Computed values

γ-copper iodide / r2SCAN+rVV10 / mass per unit volume 5.91 g/cm³ / cohesive energy E$_c$ 2.96 eV per atom; vs experiment: density 5.63 g/cm³ (298 K), cohesive energy 123 kcal/mol, or 2.67 eV per atom (four-coordinate structure)
orthorhombic BaMo$_2$O$_6$ (Pnma) / r²SCAN / volume 13.1 Å^3/atom
hexagonal barium hydride / the RPA on the volume (on r2SCAN's orbitals) / V$_0$ (RPA) 16.74 Å^3/atom; vs experiment: BaH2 (Pnma): volume 18.54 Å³/atom (diffraction)
monoclinic Ge$_3$MoSe$_6$ (P2/c) / r2SCAN+rVV10 / volume 22.6 Å^3/atom
hexagonal SrCuO$_2$ (P6/mmm) / r²SCAN / volume 16.0 Å^3/atom
monoclinic PtIn$_2$Se$_5$ (C2/c) / r2SCAN+rVV10 / mass per unit volume 6.92 g/cm³ / energy relative to competing phases 34 meV atom⁻¹ / cohesive energy E$_c$ 3.67 eV per atom
tetragonal Ba$_2$V$_3$CrAs$_4$ (P4$_2$/mcm), double counting: fixed, bands: pbesol, kelvin: 600 / PBEsol+DMFT at 600 K with a fixed double counting / relative DMFT spectral weight of the magnetic ions at the poorer gap edge (taken as 0 for no gap or a gap set by a wide band) 0.00 %
stannite Cu2HgSiTe4 (I-42m), (001) surface / r2SCAN+rVV10 (remark: may be polar) / γ$_{surf}$ 0.92 J m-2
monoclinic ScAl$_3$O$_6$ (Cc) / r²SCAN / theoretical VBM–CBM gap 5.44 eV
triclinic GeTaWS$_7$ (P$\bar{1}$) / r2SCAN+rVV10 / magnetic moment per atom 0.00 Bohr magnetons per atom
MgZnSe2 (Pna21), (010) surface / r²SCAN / γ$_{surf}$ 0.43 J m-2
rhombohedral NbMoO$_2$ (R$\bar{3}$m) / r²SCAN / mass per unit volume 7.57 g/cm³ / energy relative to competing phases 253 meV atom⁻¹ / cohesive energy E$_c$ 6.28 eV per atom / total DOS at the Fermi energy 0.20 per eV per atom
FeTiB2O6 (P1) / r2SCAN+U / magnetic moment per atom 0.00 Bohr magnetons per atom
tetragonal Y$_2$Zn$_2$Se$_5$ (I4/mmm) / r2SCAN+rVV10 / magnetic moment per atom 0.00 Bohr magnetons per atom
monoclinic MoP$_2$O$_6$ (P2$_1$/m) / r²SCAN / volume 14.3 Å^3/atom
orthorhombic TiMnSi (Pnma), (112) surface / r²SCAN / γ$_{surf}$ 2.04 J m-2
Fe5Pt (P-3m1) / r²SCAN / volume 12.6 Å^3/atom
CuMoO3 (P-1) / r²SCAN / volume 13.2 Å^3/atom
rhombohedral Gd$_3$InO$_6$ (R$\bar{3}$) / a test of r2SCAN's magnetic order (no splitting calculated) (remark: not an altermagnet) / mean AM spin splitting at the HSE06 level 0.000 eV
YMnSiO5 (C2/c) / HSE / theoretical lowest direct bandgap 3.73 eV
orthorhombic TiP$_2$Se$_6$ (Fdd2) / QSGW with the vertex / vertex-corrected QSGW band gap 2.01 eV / minimum direct band gap from QSGW with vertex corrections 2.04 eV
ScZr3N5 (P-1) / r²SCAN / energy relative to competing phases 16 meV atom⁻¹ / cohesive energy E$_c$ 6.88 eV per atom
hexagonal Li$_2$CdGe (P6$_3$/mmc) / r2SCAN+D4 / magnetic moment per atom 0.00 Bohr magnetons per atom
Ga5RuO4 (C2/m) / r²SCAN / mass per unit volume 7.13 g/cm³ / energy relative to competing phases 81 meV atom⁻¹ / cohesive energy E$_c$ 4.64 eV per atom / total DOS at the Fermi energy 0.07 per eV per atom